AuSb (space group Cmcm, No. 63) by DFT (PBEsol) (remark: without LO-TO splitting) => top optical phonon 164 cm⁻¹
chalcopyrite silver aluminum sulfide (space group I-42d, No. 122) by AM05 (remark: without LO-TO splitting) => top optical phonon 431 cm⁻¹
cesium tetrafluoroaluminate (space group P4/mmm, No. 123) by HSE06 hybrid DFT (remark: without LO-TO splitting) => top optical phonon 685 cm⁻¹
Cs$_{2}$Rb$_{2}$OAt$_{2}$ (space group I4/mmm, No. 139) by SG4 (remark: without LO-TO splitting) => top optical phonon 245 cm⁻¹
Pd9InSb2 (space group P-3m1) by SevenNet-0 (machine-learned potential) (remark: without LO-TO splitting) => top optical phonon 168 cm⁻¹
Ba$_{2}$BiNbO$_{6}$ (space group C2/m, No. 12) by r2SCAN meta-GGA (remark: without LO-TO splitting) => top optical phonon 751 cm⁻¹
MgAg$_{2}$SnSe$_{4}$ (space group P-42m, No. 111), uniaxial strain ∥ [001]: +3% by DFT (PBEsol) (remark: without LO-TO splitting) => top optical phonon 287 cm⁻¹
TiNiAl$_{2}$ (space group Cmcm, No. 63) by PET-OMAD-S (machine-learned potential) (remark: without LO-TO splitting) => top optical phonon 405 cm⁻¹
SrAgBi (space group I4$_{1}$md, No. 109), at a pressure of 1 GPa by DFT (PBEsol) (remark: without LO-TO splitting) => top optical phonon 161 cm⁻¹
Si$_{4}$S$_{7}$O (space group P1, No. 1) by r2SCAN meta-GGA (remark: without LO-TO splitting) => top optical phonon 997 cm⁻¹
Nb$_{4}$N$_{5}$ (space group I4/m, No. 87), ε$_{biax}$ = -1.6% in the (001) plane by DFT (PBEsol) (remark: without LO-TO splitting) => top optical phonon 707 cm⁻¹
wurtzite zinc oxide by r2SCAN meta-GGA (remark: without LO-TO splitting) => top optical phonon 544 cm⁻¹ [measured: highest zone-centre phonon 551.7 cm⁻¹ (single crystal, 10 K, inelastic neutron scattering)]